Calculated properties

Compound, Space group, System, experiment, Theory, Remark, ω_max(Γ) [cm⁻¹]
Al4ZnSb4S, R3m, -, -, HSE06, without LO-TO splitting, 441
hcp Ru, -, "+2% strain along [1-100], no Poisson relaxation", -, HSE06, without LO-TO splitting, 253
WC-type NbN, -, uniaxial strain ∥ [11-20]: -2%, -, PBEsol, without LO-TO splitting, 553
hexagonal FeGe, -, -, "FeGe (cubic B20, P213): highest zone-centre phonon = 290 cm⁻¹ (single crystal, far-infrared reflectivity)", HISS, without LO-TO splitting, 308
Sn5SSe2Te2, R3m, -, -, PET-OMat-S (machine-learned potential), without LO-TO splitting, 195
Al5GaP6, C222, -, -, r2SCAN, without LO-TO splitting, 459
Cs2TeBr4I2, I4/mmm, -, -, r2SCAN, without LO-TO splitting, 182
PbP, R3m, -, -, r²SCAN+rVV10, without LO-TO splitting, 261